Relaxed structures from a DFT study of interstitial Pd in CdSe (P63mc)

They can include metastable forms and reference structures, such as a clean host or a free molecule. Learned potentials proposed many of the starting structures, and made any amorphous part.

A periodic cell (Cd24PdSe24), relaxed in r2SCAN+rVV10:
49
Lattice="8.6326 0 -7.0431 -4.3163 7.476 -7.0431 4.3163 7.476 7.0431" pbc="T T T"
Cd 4.314 4.982 -10.547
Cd 2.172 8.739 -10.549
Se 4.293 4.97 -7.907
Se 2.127 8.697 -7.903
Se 6.452 8.702 -7.937
Cd 6.451 6.222 -7.055
Cd 4.3 2.499 -6.992
Cd 2.139 6.206 -7.024
Cd 4.294 9.834 -6.952
Cd -0.018 9.956 -7.018
Cd 8.574 9.975 -7.045
Cd 6.427 13.694 -6.99
Se 4.323 2.507 -4.359
Se 8.629 2.524 -4.379
Se -2.17 6.239 -4.387
Se 2.154 6.247 -4.383
Se 6.465 6.232 -4.417
Se 0.006 9.977 -4.378
Se 8.633 9.981 -4.407
Se 6.473 13.718 -4.356
Se 4.375 9.944 -4.339
Cd 2.171 1.239 -3.523
Cd -0.006 5.006 -3.515
Cd 4.317 5.006 -3.517
Cd 8.628 5.033 -3.499
Cd -2.168 8.736 -3.538
Cd 2.182 8.745 -3.521
Cd 10.771 8.717 -3.522
Cd 4.32 12.446 -3.517
Cd -0.029 12.459 -3.477
Cd 6.559 8.675 -3.437
Pd 8.452 7.419 -1.065
Se 2.148 1.248 -0.874
Se 8.615 4.847 -0.874
Se -0.022 4.988 -0.877
Se 4.269 4.964 -0.874
Se 2.095 8.722 -0.876
Se 10.838 8.75 -0.887
Se 4.277 12.49 -0.869
Se 6.328 8.815 -0.826
Se -0.045 12.471 -0.842
Cd 0.036 2.521 0.038
Cd 2.127 6.232 -0.002
Cd 2.115 13.718 0.012
Cd 6.366 6.185 0.076
Cd 4.142 10.049 0.081
Se 2.161 6.235 2.635
Se 6.456 6.21 2.702
Se 4.315 9.977 2.693

A periodic cell (Cd24PdSe24), relaxed in r2SCAN+rVV10 with forces of up to 0.12 eV/Å left:
49
Lattice="8.6326 0 -7.0431 -4.3163 7.476 -7.0431 4.3163 7.476 7.0431" pbc="T T T"
Cd 4.358 5.042 -10.565
Cd 2.178 8.762 -10.52
Se 4.315 4.99 -7.928
Se 6.48 8.638 -7.853
Se 2.143 8.724 -7.885
Cd -2.161 6.254 -7.072
Cd 4.332 9.94 -7.056
Cd 4.339 2.505 -7.045
Cd 8.55 2.54 -6.978
Cd 2.163 6.224 -7.033
Cd -0.035 9.95 -7.037
Cd 8.617 9.952 -7.049
Cd 6.503 13.713 -6.999
Cd 6.491 6.11 -6.935
Pd 6.713 3.911 -4.754
Se 8.767 2.397 -4.353
Se 4.282 2.473 -4.405
Se -2.109 6.229 -4.426
Se 2.208 6.223 -4.391
Se 0.054 9.982 -4.388
Se 4.312 10.017 -4.404
Se 8.688 10.026 -4.404
Se 6.498 13.744 -4.365
Se 6.499 6.407 -4.315
Cd 2.124 1.242 -3.477
Cd 0.04 4.984 -3.545
Cd 4.372 4.998 -3.49
Cd 2.202 8.707 -3.517
Cd 6.502 8.945 -3.457
Cd 0.04 12.471 -3.508
Cd 4.329 12.505 -3.523
Cd 8.757 5.024 -3.436
Cd -1.982 8.648 -3.421
Se 0.02 4.989 -0.909
Se 4.32 4.971 -0.853
Se 2.157 8.721 -0.874
Se 10.784 8.706 -0.89
Se 0.002 12.449 -0.867
Se 4.315 12.472 -0.878
Se 2.099 1.28 -0.85
Se 8.667 4.978 -0.815
Se 6.479 8.73 -0.845
Cd 2.161 6.227 -0.009
Cd 6.481 6.22 -0.013
Cd 4.309 9.978 -0.011
Se 2.215 6.247 2.635
Se 6.489 6.255 2.638
Se 4.329 9.978 2.629
Cd 2.186 8.732 3.514

A periodic cell (Cd24PdSe24, charge +2, atomic moments summing to 1.6 μB), relaxed in r2SCAN+rVV10:
49
Lattice="8.6326 0 -7.0431 -4.3163 7.476 -7.0431 4.3163 7.476 7.0431" pbc="T T T"
Pd 4.338 7.502 -13.074
Cd 4.353 4.894 -10.461
Se 4.361 4.935 -7.854
Se 2.093 8.719 -7.862
Se 6.502 8.793 -7.862
Cd 2.243 6.243 -6.998
Cd 6.434 6.305 -7.003
Cd 4.281 9.905 -7.008
Cd -0.055 9.973 -6.954
Cd 8.671 10.009 -6.966
Cd 4.338 2.449 -6.946
Se 8.649 2.323 -4.482
Se -2.281 6.343 -4.477
Se 6.684 13.815 -4.498
Se 6.46 6.205 -4.379
Se 2.151 6.304 -4.377
Se 4.405 9.991 -4.384
Se 4.268 2.514 -4.315
Se 8.69 9.928 -4.332
Se 0.07 10.033 -4.325
Cd -0.002 5.034 -3.602
Cd 8.63 4.963 -3.605
Cd 4.394 12.489 -3.609
Cd 4.28 5.016 -3.481
Cd 6.523 8.694 -3.484
Cd 2.237 8.785 -3.478
Cd 0.085 12.52 -3.469
Cd 2.115 1.275 -3.439
Cd 6.401 1.306 -3.425
Cd -2.043 8.799 -3.427
Se 8.496 4.875 -0.96
Se -0.016 5.196 -0.958
Se 4.511 12.392 -0.967
Se 2.056 1.208 -0.75
Se 4.27 4.959 -0.845
Se 6.536 8.69 -0.848
Se 10.87 8.674 -0.767
Se 2.181 8.789 -0.842
Se 0.035 12.554 -0.783
Cd -0.025 2.789 -0.102
Cd 10.593 6.083 -0.119
Cd 2.417 13.577 -0.092
Cd 6.416 6.213 0.017
Cd 2.194 6.306 0.028
Cd 4.383 9.922 0.027
Se 2.192 6.185 2.676
Se 6.55 6.283 2.669
Se 4.293 10.001 2.678
Cd 2.2 8.668 3.585

A periodic cell (Cd24PdSe24, charge +2), relaxed in r2SCAN+rVV10 with forces of up to 0.13 eV/Å left:
49
Lattice="8.6326 0 -7.0431 -4.3163 7.476 -7.0431 4.3163 7.476 7.0431" pbc="T T T"
Pd 4.34 7.504 -13.065
Cd 4.358 4.898 -10.465
Se 4.361 4.936 -7.855
Se 2.093 8.719 -7.863
Se 6.499 8.789 -7.865
Cd 2.24 6.243 -6.998
Cd 6.436 6.304 -7.003
Cd 4.281 9.909 -7.011
Cd -0.06 9.968 -6.957
Cd 8.67 10.002 -6.97
Cd 4.338 2.45 -6.947
Se 8.65 2.338 -4.47
Se -2.275 6.345 -4.476
Se 6.691 13.822 -4.504
Se 6.461 6.206 -4.378
Se 2.149 6.303 -4.376
Se 4.405 9.994 -4.385
Se 4.266 2.514 -4.314
Se 8.688 9.929 -4.335
Se 0.071 10.03 -4.328
Cd -0.008 5.033 -3.6
Cd 8.631 4.961 -3.6
Cd 4.401 12.493 -3.61
Cd 4.282 5.016 -3.481
Cd 6.523 8.695 -3.485
Cd 2.236 8.785 -3.478
Cd 0.086 12.517 -3.47
Cd 2.117 1.271 -3.437
Cd 6.407 1.312 -3.428
Cd -2.046 8.801 -3.43
Se 8.507 4.885 -0.954
Se -0.016 5.186 -0.955
Se 4.501 12.396 -0.965
Se 2.047 1.208 -0.75
Se 4.269 4.957 -0.845
Se 6.534 8.689 -0.848
Se 10.861 8.682 -0.775
Se 2.185 8.786 -0.842
Se 0.035 12.534 -0.793
Cd -0.034 2.781 -0.089
Cd 10.612 6.091 -0.122
Cd 2.4 13.577 -0.089
Cd 6.418 6.21 0.015
Cd 2.192 6.302 0.029
Cd 4.384 9.924 0.031
Se 2.194 6.185 2.674
Se 6.552 6.281 2.667
Se 4.294 9.999 2.682
Cd 2.197 8.667 3.583

A periodic cell (Cd48PdSe48, charge +2, atomic moments summing to 1.5 μB), relaxed in r2SCAN+rVV10:
97
Lattice="0 0 14.0861 12.9489 7.476 0 0 14.9521 0" pbc="T T T"
Se 0.003 2.484 2.616
Se 2.182 6.183 2.645
Se 6.517 6.252 2.641
Se 0.016 9.895 2.617
Se 4.297 9.957 2.642
Se 8.594 9.995 2.62
Se 2.175 13.685 2.619
Se 6.468 13.725 2.646
Se 10.791 13.666 2.641
Se 8.688 17.443 2.642
Se 4.385 17.469 2.618
Se 10.814 21.18 2.598
Pd 0.029 14.946 2.654
Cd 4.369 5.002 3.549
Cd 6.458 8.73 3.55
Cd 6.529 16.212 3.55
Cd 0.009 5.091 3.616
Cd 2.174 8.668 3.552
Cd 10.643 8.798 3.645
Cd 4.44 12.382 3.62
Cd 8.617 12.476 3.551
Cd 10.806 16.15 3.553
Cd 8.554 19.873 3.615
Cd 0.011 12.265 3.655
Cd 2.335 16.282 3.654
Se 0.002 4.972 6.216
Se 4.332 4.979 6.177
Se 2.162 8.702 6.18
Se 6.473 8.723 6.177
Se 10.774 8.721 6.234
Se 4.319 12.453 6.222
Se 8.627 12.455 6.178
Se 2.182 16.206 6.242
Se 6.488 16.198 6.179
Se 10.798 16.179 6.18
Se 8.638 19.93 6.216
Se 12.946 19.906 6.244
Cd -0.001 2.485 7.082
Cd 2.182 6.219 7.068
Cd 6.468 6.242 7.07
Cd 0.005 9.916 7.092
Cd 4.314 9.943 7.074
Cd 8.604 9.98 7.086
Cd 2.161 13.699 7.082
Cd 6.49 13.715 7.073
Cd 10.774 13.697 7.07
Cd 8.648 17.42 7.071
Cd 4.36 17.459 7.093
Cd 10.789 21.175 7.091
Se 0.006 2.488 9.71
Se 2.169 6.218 9.7
Se 6.483 6.232 9.701
Se 0.009 9.944 9.719
Se 4.319 9.959 9.704
Se 8.625 9.971 9.713
Se 2.17 13.699 9.711
Se 6.482 13.706 9.703
Se 10.793 13.694 9.701
Se 4.338 17.445 9.721
Se 8.646 17.436 9.702
Se 10.795 21.175 9.718
Cd 10.786 8.725 10.546
Cd 0.011 12.444 10.547
Cd 0.006 4.986 10.559
Cd 4.328 4.988 10.572
Cd 2.171 8.704 10.576
Cd 6.472 8.716 10.575
Cd 4.332 12.45 10.563
Cd 8.635 12.462 10.576
Cd 2.172 16.196 10.551
Cd 6.493 16.191 10.576
Cd 10.792 16.182 10.573
Cd 8.63 19.925 10.561
Se 0.006 4.988 13.207
Se 4.328 4.987 13.218
Se 2.171 8.702 13.22
Se 6.475 8.714 13.219
Se 10.788 8.724 13.198
Se 0.011 12.442 13.199
Se 4.334 12.446 13.21
Se 8.635 12.46 13.22
Se 2.171 16.196 13.205
Se 6.491 16.189 13.221
Se 10.791 16.181 13.218
Se 8.629 19.922 13.209
Cd 0.006 2.494 14.003
Cd 0.006 9.947 14.037
Cd 8.63 9.966 14.044
Cd 2.173 13.697 14.007
Cd 4.334 17.445 14.04
Cd 10.795 21.174 13.985
Cd 2.167 6.215 14.077
Cd 6.484 6.227 14.073
Cd 4.32 9.957 14.072
Cd 6.481 13.702 14.077
Cd 10.794 13.694 14.072
Cd 8.643 17.435 14.074

A periodic cell (Cd24PdSe24), relaxed in r2SCAN+rVV10:
49
Lattice="8.6326 0 -7.0431 -4.3163 7.476 -7.0431 4.3163 7.476 7.0431" pbc="T T T"
Pd 4.365 7.508 -11.587
Cd 4.333 4.96 -10.543
Se 4.306 4.963 -7.912
Se 2.137 8.719 -7.912
Se 6.487 8.723 -7.905
Cd 2.146 6.218 -7.072
Cd 6.468 6.22 -7.079
Cd 4.309 9.959 -7.08
Cd 8.621 2.439 -7.042
Se 4.319 2.493 -4.417
Se 8.629 2.621 -4.42
Se -2.046 6.168 -4.439
Se 2.187 6.232 -4.425
Se 6.465 6.251 -4.431
Se 0.011 9.973 -4.427
Se 4.313 9.963 -4.431
Se 8.634 9.975 -4.414
Se 6.399 13.659 -4.442
Cd 6.452 1.267 -3.501
Cd 0.108 4.928 -3.487
Cd 4.335 4.981 -3.542
Cd 8.642 5.114 -3.495
Cd 2.163 8.72 -3.55
Cd 6.473 8.734 -3.549
Cd -2.103 8.753 -3.492
Cd 4.252 12.42 -3.502
Se 2.148 1.24 -0.922
Se -0.009 4.952 -0.871
Se 4.307 4.977 -0.899
Se 8.633 4.983 -0.878
Se 2.151 8.718 -0.905
Se 6.47 8.716 -0.905
Se 10.778 8.715 -0.921
Se -0.009 12.447 -0.928
Se 4.293 12.463 -0.882
Cd 4.286 2.486 -0.024
Cd 2.144 6.225 -0.042
Cd 6.466 6.225 -0.035
Cd 10.81 6.235 -0.027
Cd 8.631 9.942 -0.013
Cd 0.012 9.978 -0.009
Cd 4.313 9.963 -0.042
Cd 2.115 13.714 -0.019
Se 6.471 6.229 2.607
Se 2.176 6.258 2.603
Se 4.332 9.956 2.601
Cd 4.316 4.989 3.477
Cd 2.169 8.742 3.484
Cd 6.481 8.713 3.483

A periodic cell (Cd24PdSe24, charge +3, atomic moments summing to 0.8 μB), relaxed in r2SCAN+rVV10:
49
Lattice="8.6326 0 -7.0431 -4.3163 7.476 -7.0431 4.3163 7.476 7.0431" pbc="T T T"
Pd 4.259 7.506 -13.13
Se 4.416 4.887 -7.863
Se 2.098 8.675 -7.869
Se 6.549 8.882 -7.859
Cd -1.831 6.149 -7.168
Cd 2.279 6.181 -7.063
Cd 6.163 13.435 -7.128
Cd 6.386 6.403 -7.025
Cd 4.27 9.86 -7.001
Cd -0.014 9.986 -6.964
Cd 4.422 2.409 -6.904
Se -2.551 6.499 -4.619
Se 8.612 2.279 -4.531
Se 6.629 13.789 -4.497
Se 6.455 6.226 -4.412
Se 2.174 6.363 -4.437
Se 4.423 9.978 -4.383
Se 4.265 2.541 -4.296
Se 8.746 9.884 -4.271
Se 0.07 10.045 -4.328
Cd 8.587 4.97 -3.615
Cd 4.328 12.471 -3.628
Cd 2.123 1.27 -3.462
Cd 0.278 4.898 -3.527
Cd 4.284 5.058 -3.493
Cd 6.54 8.694 -3.468
Cd 2.233 8.828 -3.456
Cd 6.374 1.292 -3.421
Cd -2.05 8.856 -3.414
Cd 8.625 12.333 -3.417
Cd 0.056 12.509 -3.424
Se 8.398 4.818 -0.986
Se -0.051 5.266 -0.973
Se 4.519 12.367 -0.99
Se 4.221 4.967 -0.861
Se 2.073 1.249 -0.78
Se 6.613 8.676 -0.835
Se 2.192 8.818 -0.829
Se 10.988 8.583 -0.659
Se 0.019 12.632 -0.719
Cd 0.041 2.87 -0.114
Cd 6.355 6.208 0.026
Cd 2.176 6.339 0.042
Cd 4.44 9.892 -0.006
Cd 0.095 10.07 0.151
Se 2.17 6.148 2.688
Se 6.499 6.273 2.674
Se 4.278 9.972 2.654
Cd 2.249 8.6 3.659

A periodic cell (Cd48PdSe48, charge +2, atomic moments summing to 1.6 μB), relaxed in r2SCAN+rVV10:
97
Lattice="0 0 14.0861 12.9489 7.476 0 0 14.9521 0" pbc="T T T"
Pd 0.002 0.004 0.974
Se 12.94 9.786 2.546
Se 2.003 13.793 2.548
Se 10.954 21.27 2.54
Se 4.349 2.511 2.62
Se 2.165 6.177 2.619
Se 6.518 6.26 2.62
Se 4.263 9.988 2.619
Se 8.593 9.985 2.621
Se 10.781 13.647 2.626
Se 6.434 13.738 2.624
Se 12.947 17.401 2.619
Se 8.681 17.46 2.624
Cd 0.002 4.929 3.466
Cd 4.364 4.999 3.512
Cd 2.146 8.67 3.511
Cd 6.43 8.753 3.511
Cd 4.272 12.486 3.466
Cd 8.581 12.471 3.518
Cd 10.801 16.144 3.515
Cd 6.508 16.232 3.517
Cd 8.685 19.963 3.461
Cd 2.253 1.305 3.601
Cd 10.684 8.773 3.604
Cd 0.003 12.341 3.606
Se 4.327 4.969 6.143
Se 2.14 8.713 6.142
Se 6.474 8.734 6.142
Se 8.616 12.444 6.148
Se 12.945 12.419 6.101
Se 4.281 12.476 6.101
Se 6.465 16.215 6.148
Se 10.804 16.191 6.145
Se 8.665 19.953 6.098
Se 2.156 1.247 6.208
Se 10.784 8.719 6.211
Se 0 12.454 6.212
Cd 2.159 6.213 6.981
Cd 6.484 6.233 6.98
Cd 4.301 9.968 6.981
Cd 6.461 13.714 6.982
Cd 10.784 13.69 6.981
Cd 8.642 17.449 6.981
Cd 4.325 2.499 7.071
Cd -0.001 9.946 7.067
Cd 8.613 9.971 7.068
Cd 12.944 9.967 7.076
Cd 2.16 13.706 7.074
Cd 10.787 21.176 7.075
Se 2.163 6.237 9.626
Se 6.453 6.225 9.625
Se 4.317 9.948 9.626
Se 6.486 13.707 9.627
Se 10.772 13.716 9.627
Se 8.62 17.424 9.626
Se 4.282 2.472 9.721
Se 8.648 9.951 9.717
Se 12.939 9.969 9.723
Se 2.158 13.703 9.721
Se 12.943 17.462 9.715
Se 10.784 21.174 9.721
Cd 4.305 4.986 10.518
Cd 2.163 8.717 10.517
Cd 6.463 8.707 10.517
Cd 4.348 12.436 10.456
Cd 8.631 12.464 10.52
Cd 12.94 12.5 10.458
Cd 6.47 16.187 10.52
Cd 10.773 16.195 10.519
Cd 8.591 19.908 10.459
Cd 2.13 1.233 10.593
Cd 10.796 8.708 10.584
Cd 12.946 19.945 10.578
Se 4.476 12.362 13.118
Se 12.936 12.65 13.12
Se 8.466 19.835 13.12
Se 4.26 4.947 13.169
Se 6.511 8.684 13.168
Se 2.152 8.771 13.169
Se 8.671 12.424 13.171
Se 6.411 16.168 13.172
Se 10.779 16.247 13.171
Se 2.039 1.183 13.302
Se 10.873 8.657 13.289
Se 0.001 12.555 13.282
Cd 12.918 10.252 13.967
Cd 2.397 13.553 13.97
Cd 10.554 21.024 13.961
Cd 4.272 2.47 14.077
Cd 6.387 6.217 14.073
Cd 2.189 6.296 14.072
Cd 4.353 9.894 14.071
Cd 8.642 9.944 14.077
Cd 6.552 13.702 14.077
Cd 10.736 13.776 14.08
Cd 8.577 17.366 14.079
Cd 12.941 17.46 14.075

A periodic cell (Cd48PdSe48), relaxed in r2SCAN+rVV10:
97
Lattice="0 0 14.0861 12.9489 7.476 0 0 14.9521 0" pbc="T T T"
Cd 2.146 6.218 0.014
Cd 6.489 6.229 0.015
Cd 10.826 6.249 0.023
Cd 0.004 9.972 0.029
Cd 4.316 9.986 0.012
Cd 8.638 9.97 0.025
Cd 2.11 13.735 0.039
Cd 6.46 13.701 0.015
Cd 10.811 13.694 0.013
Cd 4.315 17.442 0.024
Cd 8.641 17.456 0.015
Cd 0.006 2.426 0.061
Pd 0.068 0.065 2.379
Se 4.33 2.502 2.671
Se 0.008 2.643 2.684
Se 6.462 6.234 2.663
Se 10.715 6.186 2.655
Se 2.187 6.271 2.664
Se 4.346 9.946 2.661
Se 0.01 9.993 2.676
Se 8.647 9.973 2.673
Se 2.281 13.646 2.667
Se 6.517 13.712 2.664
Se 10.784 13.749 2.662
Se 8.627 17.434 2.663
Cd 2.199 1.27 3.587
Cd 8.555 4.941 3.581
Cd 4.313 4.988 3.557
Cd 0.01 5.152 3.605
Cd 6.502 8.713 3.554
Cd 10.796 8.74 3.563
Cd 2.168 8.757 3.554
Cd 4.449 12.394 3.598
Cd 0.02 12.477 3.568
Cd 8.664 12.46 3.555
Cd 6.475 16.195 3.556
Cd 10.799 16.235 3.554
Se 2.179 1.259 6.22
Se 0.009 5.004 6.229
Se 4.325 4.993 6.2
Se 8.637 4.987 6.212
Se 2.168 8.73 6.199
Se 6.484 8.727 6.198
Se 10.79 8.732 6.201
Se 0.008 12.461 6.205
Se 4.335 12.461 6.224
Se 8.644 12.468 6.199
Se 6.485 16.204 6.2
Se 10.799 16.207 6.198
Cd 0.005 2.495 7.062
Cd 4.338 2.506 7.085
Cd 2.176 6.244 7.09
Cd 6.479 6.239 7.081
Cd 10.802 6.241 7.064
Cd 0.009 9.969 7.077
Cd 4.328 9.963 7.086
Cd 8.636 9.979 7.079
Cd 2.166 13.712 7.068
Cd 6.494 13.716 7.086
Cd 10.791 13.722 7.089
Cd 8.642 17.446 7.082
Se 0.004 2.501 9.706
Se 4.331 2.501 9.724
Se 2.164 6.233 9.73
Se 6.48 6.235 9.723
Se 10.792 6.234 9.708
Se 0.006 9.963 9.718
Se 4.321 9.97 9.726
Se 8.632 9.976 9.72
Se 2.169 13.706 9.71
Se 6.481 13.71 9.726
Se 10.797 13.709 9.729
Se 8.64 17.446 9.724
Cd 2.162 1.251 10.564
Cd 0.005 4.984 10.608
Cd 4.323 4.989 10.603
Cd 8.639 4.988 10.596
Cd 2.163 8.725 10.603
Cd 6.48 8.725 10.599
Cd 10.796 8.728 10.574
Cd 0.004 12.462 10.566
Cd 4.322 12.463 10.603
Cd 8.638 12.464 10.603
Cd 6.482 16.201 10.602
Cd 10.797 16.201 10.601
Se 2.171 1.253 13.205
Se 0.004 4.94 13.245
Se 4.322 4.987 13.246
Se 8.653 4.995 13.235
Se 2.161 8.719 13.246
Se 6.476 8.726 13.243
Se 10.785 8.728 13.214
Se 0 12.449 13.207
Se 4.289 12.479 13.242
Se 8.633 12.465 13.247
Se 6.481 16.2 13.245
Se 10.797 16.195 13.245

A periodic cell (Cd48PdSe48, charge +1, atomic moments summing to 0.8 μB), relaxed in r2SCAN+rVV10 with forces of up to 0.10 eV/Å left:
97
Lattice="0 0 14.0861 12.9489 7.476 0 0 14.9521 0" pbc="T T T"
Cd 6.478 6.225 0
Cd 10.795 13.696 -0.001
Pd 12.926 7.477 2.544
Se 0.014 2.54 2.615
Se 4.348 2.513 2.628
Se 2.198 6.241 2.642
Se 6.49 6.246 2.65
Se 4.295 9.995 2.648
Se 8.585 9.98 2.632
Se 2.196 13.686 2.61
Se 6.488 13.722 2.643
Se 8.65 17.417 2.644
Se 12.932 17.399 2.634
Se 10.743 21.148 2.624
Se 10.809 13.66 2.651
Cd 4.344 4.995 3.542
Cd 2.16 8.724 3.541
Cd 6.44 8.731 3.544
Cd 8.632 12.463 3.543
Cd 6.486 16.204 3.542
Cd 10.786 16.15 3.543
Cd 0.055 5.095 3.605
Cd 10.699 8.808 3.59
Cd 0.044 12.338 3.603
Cd 4.43 12.433 3.612
Cd 2.276 16.24 3.615
Cd 8.549 19.861 3.585
Se 0.003 4.98 6.213
Se 4.321 4.981 6.176
Se 2.155 8.715 6.175
Se 6.469 8.723 6.177
Se 10.774 8.726 6.205
Se 4.312 12.46 6.217
Se 8.627 12.456 6.177
Se 2.174 16.204 6.218
Se 6.476 16.199 6.176
Se 10.791 16.187 6.177
Se 8.63 19.93 6.201
Se 12.946 19.915 6.213
Cd 2.175 6.23 7.07
Cd 6.468 6.236 7.064
Cd 10.788 6.228 7.063
Cd -0.001 9.938 7.079
Cd 4.31 9.948 7.07
Cd 8.612 9.975 7.08
Cd 12.943 9.958 7.065
Cd 2.147 13.705 7.073
Cd 6.486 13.716 7.069
Cd 10.776 13.704 7.07
Cd 8.638 17.43 7.065
Cd 4.342 17.456 7.083
Se 0.001 2.49 9.702
Se 2.164 6.227 9.705
Se 6.475 6.232 9.7
Se -0.001 9.951 9.712
Se 4.313 9.961 9.705
Se 8.621 9.97 9.713
Se 2.16 13.704 9.708
Se 6.478 13.707 9.704
Se 10.787 13.7 9.705
Se 4.328 17.448 9.715
Se 8.638 17.437 9.702
Se 10.786 21.176 9.7
Cd 2.163 1.248 10.56
Cd 0.001 4.986 10.565
Cd 4.322 4.988 10.58
Cd 2.16 8.714 10.584
Cd 6.468 8.717 10.584
Cd 10.785 8.722 10.552
Cd 4.322 12.455 10.563
Cd 8.63 12.461 10.584
Cd 6.483 16.195 10.578
Cd 10.787 16.188 10.584
Cd 8.624 19.928 10.567
Cd 12.947 19.925 10.551
Se 0 4.985 13.209
Se 4.319 4.985 13.224
Se 2.159 8.716 13.228
Se 6.466 8.716 13.229
Se 10.783 8.718 13.201
Se 4.32 12.454 13.207
Se 8.632 12.459 13.229
Se 2.161 16.197 13.205
Se 6.478 16.192 13.222
Se 10.787 16.187 13.228
Se 8.624 19.927 13.211
Se 12.945 19.925 13.2
Cd 12.946 9.964 14.034
Cd 2.157 13.7 14.03
Cd 10.79 21.177 14.036
Cd 2.156 6.221 14.078
Cd 4.312 9.969 14.082
Cd 8.631 9.962 14.063
Cd 6.47 13.702 14.078
Cd 4.319 17.441 14.057
Cd 8.634 17.441 14.08
Cd 12.947 17.44 14.066

A periodic cell (Cd24PdSe24, charge +2, atomic moments summing to 1.5 μB), relaxed in r2SCAN+rVV10:
49
Lattice="8.6326 0 -7.0431 -4.3163 7.476 -7.0431 4.3163 7.476 7.0431" pbc="T T T"
Cd 6.456 8.706 -10.569
Se 4.293 4.953 -7.936
Se 2.164 8.705 -7.943
Se 6.452 8.708 -7.937
Cd 2.17 6.233 -7.071
Cd 6.418 6.23 -7.076
Cd 4.301 9.97 -7.078
Cd 8.582 9.972 -7.083
Cd 0.006 9.9 -7.048
Cd 6.452 13.636 -7.033
Se 4.324 2.467 -4.406
Se 8.648 2.522 -4.402
Se 2.138 6.133 -4.42
Se -2.232 6.232 -4.443
Se 6.437 6.242 -4.443
Se -0.003 9.916 -4.396
Se 4.293 9.967 -4.422
Se 8.584 10.008 -4.444
Se 6.45 13.719 -4.412
Cd 2.175 8.641 -3.672
Cd -0.096 5.017 -3.597
Cd 6.453 8.726 -3.588
Cd 0.026 12.407 -3.565
Cd 4.313 12.457 -3.564
Cd 6.494 1.247 -3.537
Cd 4.327 4.941 -3.547
Cd 8.512 4.979 -3.507
Cd 8.579 12.479 -3.518
Cd 10.576 8.792 -3.299
Se -0.104 4.924 -0.959
Se 2.145 1.236 -0.897
Se 4.338 4.91 -0.906
Se 8.601 4.987 -0.894
Se 2.14 8.709 -0.905
Se 6.521 8.681 -0.948
Se -0.04 12.441 -0.935
Se 4.284 12.531 -0.912
Se 10.788 8.69 -0.765
Cd 2.097 6.003 -0.175
Cd 4.476 10.08 -0.186
Cd 0.022 2.471 0.018
Cd 6.434 6.225 -0.006
Cd 8.61 9.968 0.014
Cd 2.08 13.701 -0.032
Pd 3.095 8.158 1.328
Se 2.154 6.218 2.606
Se 6.461 6.206 2.621
Se 4.331 9.895 2.608
Cd 6.537 8.665 3.52

A periodic cell (Cd48PdSe48), relaxed in r2SCAN+rVV10:
97
Lattice="0 0 14.0861 12.9489 7.476 0 0 14.9521 0" pbc="T T T"
Cd 4.309 2.489 0.006
Cd 2.15 6.221 0.002
Cd 6.481 6.231 0.003
Cd 10.808 6.241 0.001
Cd 12.944 9.927 0.026
Cd 0.001 9.969 0.012
Cd 4.314 9.98 0.003
Cd 8.634 9.969 0.013
Cd 2.121 13.724 0.006
Cd 6.464 13.705 0.003
Cd 10.802 13.698 0.004
Cd 8.635 17.449 0.002
Pd 0.041 0.027 2.463
Se 10.71 6.19 2.634
Se 2.277 13.659 2.636
Se 8.632 17.436 2.649
Se 4.331 2.505 2.654
Se 0.008 2.63 2.652
Se 6.465 6.239 2.65
Se 2.184 6.26 2.652
Se 0.011 9.984 2.66
Se 4.343 9.956 2.652
Se 8.648 9.975 2.659
Se 6.511 13.715 2.652
Se 10.789 13.739 2.653
Cd 4.318 4.99 3.541
Cd 2.172 8.749 3.54
Cd 6.499 8.721 3.54
Cd 8.657 12.463 3.542
Cd 6.478 16.199 3.539
Cd 10.797 16.226 3.54
Cd 2.204 1.281 3.571
Cd 8.56 4.946 3.569
Cd 0.011 5.124 3.581
Cd 10.784 8.749 3.564
Cd 0.019 12.449 3.562
Cd 4.425 12.412 3.576
Se 2.178 1.258 6.203
Se 0.008 5 6.204
Se 4.32 4.992 6.184
Se 8.634 4.987 6.2
Se 2.169 8.729 6.184
Se 6.483 8.725 6.183
Se 10.788 8.735 6.197
Se 0.008 12.453 6.195
Se 4.333 12.46 6.205
Se 8.644 12.468 6.185
Se 6.482 16.201 6.182
Se 10.795 16.204 6.183
Cd 0.008 2.499 7.051
Cd 4.335 2.504 7.067
Cd 2.172 6.242 7.075
Cd 6.476 6.237 7.067
Cd 10.8 6.237 7.05
Cd 0.007 9.963 7.065
Cd 4.328 9.965 7.072
Cd 8.633 9.979 7.066
Cd 2.166 13.709 7.054
Cd 6.491 13.714 7.071
Cd 10.793 13.718 7.074
Cd 8.638 17.445 7.067
Se 0.002 2.5 9.694
Se 4.327 2.499 9.708
Se 2.162 6.231 9.716
Se 6.476 6.234 9.709
Se 10.789 6.231 9.694
Se 0.003 9.959 9.706
Se 4.319 9.97 9.713
Se 8.629 9.976 9.707
Se 2.166 13.706 9.696
Se 6.479 13.709 9.713
Se 10.794 13.707 9.716
Se 8.637 17.445 9.709
Cd 2.161 1.25 10.557
Cd 0.003 4.985 10.594
Cd 4.32 4.988 10.586
Cd 8.634 4.986 10.583
Cd 2.162 8.723 10.587
Cd 6.477 8.725 10.586
Cd 10.792 8.726 10.56
Cd 0.001 12.459 10.555
Cd 4.32 12.462 10.589
Cd 8.635 12.464 10.589
Cd 6.479 16.201 10.585
Cd 10.792 16.199 10.587
Se 2.162 1.253 13.2
Se 0 4.964 13.23
Se 4.318 4.985 13.229
Se 8.636 4.987 13.22
Se 2.157 8.718 13.23
Se 6.472 8.728 13.229
Se 10.779 8.726 13.203
Se 4.302 12.47 13.225
Se 8.63 12.463 13.232
Se 6.474 16.201 13.228
Se 10.793 16.193 13.23
Se 12.944 19.924 13.2
